DFT results

## MnIr2Zn in No. 225
GGA-PBEsol results
remark: not the ground state
magnetic moment: 0.8 μB per atom

## MoWB4 in No. 166, ordering with R-3m symmetry, 0% of pairs unlike
vdW-DF-C09 results
remark: doubtful: it includes the strain energy of another functional's geometry
formation energy: -0.5 eV per atom

## VS2 in No. 160, lattice fixed to that of TaS2
rev-vdW-DF2 results
density of states within about 0.2 eV of the Fermi level: 0.606 states/eV per atom
spin polarisation near the Fermi level: -24.19 %
largest spin moment on one atom: 0.838 μB

## C10H5FN2 in No. 2
r2SCAN+D3(BJ) results
volume: 11 Å³ per atom
experiment: volume = 11.77 Å³/atom (293 K, diffraction)

## Mo2CrMn3 in No. 166
HSE results
density of states within about 0.2 eV of the Fermi level: 0.844 states/eV per atom

## VCo3Pd2 in No. 12
GGA-PBEsol results
remark: doubtful
density of states within about 0.2 eV of the Fermi level: 1.129 states/eV per atom
spin polarisation near the Fermi level: -53.92 %
largest spin moment on one atom: 1.296 μB

## CaRuIn in No. 62
r²SCAN results
bulk modulus: 74 GPa

## Sc4GaC2Sb in P-6m2
HSE results
elastic constant C33: 216.1 GPa
elastic constant C44: 62.22 GPa
Poisson's ratio (Hill average): 0.220
longitudinal speed of sound in a polycrystal: 6.489 km/s
transverse speed of sound in a polycrystal: 3.890 km/s
elastic Debye temperature: 493.0 K

## CoAg6Cu5 in Immm
EAM (force field) results
bulk modulus: 120 GPa

## SnZnSi2O6 in No. 146, lattice fixed to that of SnZnGe2O6
MS2 results
computed smallest direct gap: 3.026 eV

## Mn2N in No. 58, biaxially strained by +2% in the (001) plane, cell otherwise fixed
MS2 results
density of states within about 0.2 eV of the Fermi level: 0.484 states/eV per atom
spin polarisation near the Fermi level: 0.45 %
largest spin moment on one atom: 2.524 μB
experiment: unstrained Mn2N (orthorhombic, Pbcn): ordered moment = 1.6 μB (for Mn, 120 K)

## Ga3AlPSb3 in R3m
r²SCAN results
volume: 27 Å³ per atom

## PbPr2Sc2O7 in I4/mmm, at 4 GPa
GGA-PBEsol results
volume: 13 Å³ per atom

## Mg3MnO4 in Pmmm
LDA results
magnetic moment: 0.0 μB per atom

## Ca2AuO2Cl in No. 166, (0001) plane strained biaxially by +2%
MS0 results
computed band gap: 3.0 eV

## ZrAu2Al in No. 225
LDA results
density of states within about 0.2 eV of the Fermi level: 0.350 states/eV per atom

## C6H11NSe5 in No. 1, 6 GPa
rVV10 results
hole mass (harmonic mean over directions): 1.516 m_e

## SrTiO3 in No. 87, (001) plane strained biaxially by -1%
GGA-PBEsol results
volume: 14 Å³ per atom
experiment: unstrained SrTiO3 (Pm-3m): volume = 11.91 Å³/atom (diffraction)

## KHBr2 in No. 166
HISS results
remark: without LO-TO splitting
highest zone-center phonon: 702 cm⁻¹

## monoclinic CBr4, 4 GPa
r2SCAN+rVV10 results
electron effective mass: 1.66 electron masses

## Tl2AsBi in No. 122, (110) plane strained biaxially by +1.2%
r²SCAN results
lattice constant a: 6.615 Å
lattice constant c: 13.21 Å
density: 7.959 g/cm³
mean distance to the nearest neighbour: 2.805 Å
shortest distance from Bi to its first shell of neighbours: 2.977 Å
longest distance from Bi to its first shell of neighbours: 2.996 Å

## RhPt5 in No. 123, (001) plane strained biaxially by +1.5%
GGA-PBEsol results
volume: 15 Å³ per atom

## K2MnCl4Br2 in No. 139, under uniaxial strain of +2.4% in the [001] direction
HSE results
magnetic moment: 0.3 μB per atom

## Fe2CoGe in F-43m, +2% uniaxial strain along [001]
r²SCAN results
magnetic moment: 1.5 μB per atom
experiment: unstrained Fe2CoGe (F-43m): saturation moment per atom = 1.35 μB (polycrystal, 5 K, SQUID magnetometry at 5 T)